DFT results

We ran r²SCAN on CuIrO3 in P-1 and found that its formation energy is -0.82 eV/atom.
When PuTh<sub>8</sub>GdLa<sub>5</sub> in P3m1, #156 is calculated with r²SCAN, the density is 9.77 g/cm³, the energy above competing phases is 26 meV/atom, the cohesive energy is 4.95 eV/atom and the states at Fermi level is 1.25 per eV per atom.
We ran r2SCAN+U on CsFeSiO4 in F-43m and found that its magnetic moment is 0.00 μB/atom.
When CoZnB<sub>2</sub>O<sub>5</sub> in P-1, #2 is calculated with r2SCAN+U, the largest atomic moment is 2.58 μB, the magnetisation is 0.00 T and the lead of parallel spins over the best other order is -1 meV per magnetic atom.
We ran r2SCAN+rVV10 on MoAgCsS<sub>4</sub> in P4/n, #85 and found that its bulk modulus is 20 GPa.
We ran the learned potential PET-MAD, at its own relaxed structure and not DFT's on Pt<sub>5</sub>Ti<sub>3</sub> in P4<sub>2</sub>/mmc, #131 and found that its volume in a learned potential, at its own relaxed structure is 15.30 Å³ per atom, its formation energy in a learned potential, at its own relaxed structures is -0.946 eV per atom and its energy above rivals in a learned potential, at its own relaxed structures is 75 meV per atom. Measurements on Pt5Ti3 (Ibam) find a volume of 15.21 Å³/atom (diffraction).
When CO in Pnma is calculated with r2SCAN+rVV10, the volume is 20.0 Å³/atom.
When CuMgCdInSe4 in I-4 is calculated with r2SCAN+rVV10, the magnetic moment is 0.00 μB/atom.